Simulation summary

| Formula | Symmetry | Case | Method | Remark | Result | measured |
|---|---|---|---|---|---|---|
| CdHgSSe | P3m1 | - | GGA-PBE | - | min. optical phonon freq. at Γ (imag. as negative) 26.68 cm^-1 | - |
| 6H-ZnS | P63mc | Ga substituting for Zn (site 1 of 3), 5.56% Ga | GGA-PBEsol | doubtful: the moment doesn't fit the electron count, so bands are partly filled on this k-mesh | net spin magnetization integrated over the cell 0.875 μB; largest local magnetic moment (spin contribution) 0.240 μB | - |
| PdBiSb | P-1 | - | PET-OMat-S (machine-learned potential) | - | cell volume per atom 24.9 Å³/atom | - |
| alpha-Si3N4 | - | - | PET-OMat-S (machine-learned potential) | - | cell volume per atom 10.7 Å³/atom | volume = 10.49 Å³/atom (diffraction) |
| zinc-blende GaN | F-43m | Sn incorporated on the Ga sublattice (SnGa), 1 in 16 | GGA-PBEsol | - | unit-cell edge length a 4.544 Å; ⟨d⟩ from the doped site to its 4 NNs 2.082 Å; lattice volume change on a per-atom basis 2.987 % | - |
| AlScInN3 | P3m1 | neutral N vacancy (VN) (next to 3 In and 3 Sc), 24-atom cell | GGA-PBE | - | net spin magnetization integrated over the cell 0.945 μB; largest local magnetic moment (spin contribution) 0.138 μB | - |
| Ti2Ru2IrRhAl2 | I4mm | - | r²SCAN | - | cell volume per atom 13.9 Å³/atom | - |
| GeSiO4 | I-4 | under +2.25% of biaxial strain in the (001) plane | LDA | - | calculated largest energy gap near the Fermi level 5.171 eV; calculated HOMO-LUMO energy gap ΔE_HL 5.171 eV | - |
| K4IrO4 (100) | I4/m | 11.7 Å film | PW91 | - | ionization potential (IP) 1.15 eV | - |
| 3R-MoSe2 | R3m | sheet, 2 layers | GGA-PBE | - | calculated VBM–CBM gap 1.12 eV | MoSe2 (3-layer polytype, R3m): optical gap = 1.4 eV (nanostructure, 2 layers, 4 K, photoluminescence) |
| ScVSi2S2 | P4mm | Cr substituting for V, 1 in 4 | GGA-PBEsol | - | density of states within about 0.4 eV of the Fermi energy 0.417 states/eV per atom; spin polarization ratio near the Fermi energy 35.03 %; net spin magnetization integrated over the cell 3.748 μB; largest local magnetic moment (spin contribution) 2.327 μB | - |
| YInAlGaO6 | R3 | - | GGA-PBEsol | - | electron effective mass m* 0.32 m_e | - |